DFT results

BeZn₃Te₄ (space group P3m1), +5.4% shear strain between [1-100] and [0001] by HSE -> calculated minimum direct band gap 2.488 eV
indium niobate (InNbO₄) (space group P-4m2) by r²SCAN -> orientationally averaged effective hole mass (harmonic average) 1.528 m0
In₂NP (space group P-6m2) by PBE+D3(BJ) -> mean atomic volume 24 Å³/atom
ScPb₂AsO₆ (space group Imm2) by MACE-MPA-0+D3(BJ) (machine-learned potential) (remark: doubtful; without LO-TO splitting) -> highest optical phonon frequency at Γ 730 cm⁻¹
TiSi (space group Cmmm), -3% biaxial strain in the (001) plane by GGA-PBE -> mean atomic volume 14 Å³/atom
Ti4TaNb2Al9 (space group Pmmm) by PET-OMat-S (machine-learned potential) -> lowest zone-center optical phonon frequency (negative if imaginary) 78.89 cm⁻¹
Ge2Sb2S5 (space group Cm) by r²SCAN -> mean atomic volume 24 Å³/atom
HfTi2V2N5 (space group R3m), +0.8% biaxial strain in the (0001) plane by GFN1-xTB (tight binding) -> mean atomic volume 9 Å³/atom
Ca₂SnPBr₃ (space group P4/mmm), +1.5% uniaxial strain along [100], other dimensions held by r²SCAN -> calculated E_gap 0.0 eV
TaNbC2 (space group P4/mmm), +0.75% uniaxial strain along [110] by PET-OMat-S (machine-learned potential) -> elastic strain energy 1.086 meV atom⁻¹, stress along the uniaxial loading direction (positive for tension) 4.032 GPa
WMn (space group Cmmm), +1.12% shear strain between [100] and [001] by vdW-DF-cx -> magnetization M 0.6 μB/atom
scandium aluminate (ScAlO₃) (space group R32) by GGA-PBEsol -> calculated E_gap 4.4 eV
ordered Hg₀.₅Zn₀.₅Al₃ (space group P4/mmm), -1.2% biaxial strain in the (110) plane by r²SCAN -> mean atomic volume 16 Å³/atom
ordered Ge₀.₂₅Si₀.₇₅O₂ (space group P3), at 6 GPa by GGA-PBEsol -> effective mass of electrons 0.59 m0
tungsten carbide (WC) (space group P6₃mc), +2% biaxial strain in the (0001) plane, other dimensions held by TPSS -> D(E) averaged from about 0.2 eV below to about 0.2 eV above EF 0.451 states/eV per atom
PtCoOSe (space group R3m), -1.5% uniaxial strain along [11-20] by GGA-PBE (remark: doubtful) -> D(E) averaged from about 0.2 eV below to about 0.2 eV above EF 0.456 states/eV per atom
tetragonal SrTiO3 (space group I4/mcm), -2% biaxial strain in the (001) plane by rigid-ion Morse (force field) (remark: doubtful) -> mean atomic volume 12 Å³/atom; vs experimental value: unstrained SrTiO3 (I4/mcm): volume = 11.84 Å³/atom (diffraction)
molybdenum diselenide (MoSe₂), nanosheet by rev-vdW-DF2 -> calculated E_gap 1.5 eV
PtCuAl₂ (space group P-3m1) by EAM (force field) -> mean atomic volume 17 Å³/atom
CaAl₂HfO₆ (space group R32) by r²SCAN -> calculated E_gap 4.5 eV
disodium oxide (Na₂O) (space group Pn-3m), at 2 GPa by LDA -> calculated minimum direct band gap 0.704 eV
Na6AsPO8 (space group P23), at 7.5 GPa by r²SCAN -> lattice parameter a 5.757 angstrom, ρ 3.236 g/cm^3, average nearest-neighbor distance 1.834 angstrom, minimum distance from As to its nearest neighbors 1.689 angstrom, distance from As to its farthest first-shell neighbor 1.689 angstrom, dilatation ΔV/V -9.721 %
PdTiGe₂ (space group Pmm2) by MACE-MPA-0 (machine-learned potential) (remark: doubtful: it relaxed to a cell whose proportions differ from the given one's by over 8%) -> G_VRH 24.91 GPa, VRH Young's modulus 69.53 GPa, ν (Hill average) 0.396, longitudinal wave velocity of the polycrystalline aggregate 4.344 km s⁻¹, transverse wave speed cT in a polycrystalline solid 1.806 km s⁻¹, θD from the mean sound velocity 240.0 K
SnSi₂CGe₂ (space group P3m1) by PET-MAD-S 1.6+D3(BJ) (machine-learned potential) -> elastic tensor component C44 47.28 GPa, ν (Hill average) 0.244, empirical Vickers hardness estimate 8.319 GPa, longitudinal wave velocity of the polycrystalline aggregate 5.825 km s⁻¹, transverse wave speed cT in a polycrystalline solid 3.391 km s⁻¹, θD from the mean sound velocity 418.4 K
CoAl₂Ni (space group Cm) by LDA (VWN) -> calculated E_gap 0.0 eV
ordered Ge₀.₂₅Si₀.₇₅ (space group R3m) by GGA-PBE -> lowest zone-center optical phonon frequency (negative if imaginary) 94.39 cm⁻¹
ordered In₀.₅Ga₀.₅As₀.₅Sb₀.₅ (space group R3m), +2% biaxial strain in the (0001) plane by LDA -> mean atomic volume 29 Å³/atom
ordered Hf₀.₅Ti₀.₅Se₂ (space group P2₁/m) by GGA-PBEsol -> mean atomic volume 21 Å³/atom
antiperovskite MgCNi₃ by MACE-MPA-0 (machine-learned potential) -> mean atomic volume 11 Å³/atom
YScIn₂N₄ (space group R-3m) by r²SCAN -> formation energy from the elements -1.0 eV per atom
caesium hexafluorobromate (CsBrF₆) (space group R-3), -2.25% uniaxial strain along [0001] by GGA-PBEsol -> mean atomic volume 18 Å³/atom; vs experimental value: unstrained CsBrF6 (R-3): volume = 17.48 Å³/atom (diffraction)
Mg2CdZn2S5 (space group Imm2) by GGA-PBEsol -> mean atomic volume 22 Å³/atom